Calculated properties

We ran r2SCAN+rVV10 on (NH4)2C6O8N6 in C2/m, monoclinic and found that its atomic volume is 9.2 A^3/atom. In experiments on it, the volume is 9.69 Å³/atom (294 K, diffraction).
We ran DFT-r2SCAN on ClN3Sr in P2_1/m, monoclinic and found that its hole effective mass m_h* at 13° from [100] is 4.2 m_0, its effective hole mass along a direction tilted 13° from the normal to the a–b plane is 13 m_0 and its m_h* (∥ b) is 22 m_0.
When Al2RuTi in F-43m, cubic is calculated with DFT-r2SCAN, the non-SOC r2SCAN band gap is 0.62 eV.
We ran DFT-r2SCAN on Fe2Ni2Cu in C2/m and found that its volume-normalized absorption cross section of a small nanosphere in water (400–700 nm) is 15 μm²/μm³ and its volume-normalized absorption cross section of a small nanosphere in water (700–1350 nm) is 5.1 μm²/μm³.
We ran DFT-r2SCAN on Al3Au4La2Si in P-4m2, tetragonal and found that its worst-axis resistivity scaling figure of merit ρ_0 × λ is 24.3 ×10⁻¹⁶ Ω m².
When BiCl6CrK in C2/c, monoclinic is calculated with r2SCAN+U+rVV10, the atomic volume is 29.3 A^3/atom.
When Al20EuV2 in Fd-3m, cubic is calculated with DFT-r2SCAN, the magnetic polarization J is 0.20 T and the spin polarization P at the Fermi energy is 11 %.
When Ti6Pd5Al in Immm is calculated with DFT-r2SCAN, the average QTAIM atomic volume of Ti is 11.2 Å3, the average QTAIM atomic volume of Pd is 21.1 Å3 and the average QTAIM atomic volume of Al is 13.8 Å3.
We ran DFT-r2SCAN on Ba2As2TeO9 in P-1 and found that its average electron effective mass is 2.10 m_0.
We ran DFT-r2SCAN on FeH6U in C2/m, monoclinic and found that its [10−1]-direction electron mass is 2.0 m_0, its electron effective mass along the b axis is 9.8 m_0 and its electron effective mass along a direction 2° from [101] is 11 m_0.
When Ba2GeIrPt in P4/nmm, tetragonal is calculated with DFT-r2SCAN, the atomic volume is 28.7 A^3/atom.
We ran DFT-r2SCAN on Ge3Mo12Si in Pmmm, orthorhombic and found that its worst-axis resistivity scaling figure of merit ρ_0 × λ is 11.2 ×10⁻¹⁶ Ω m².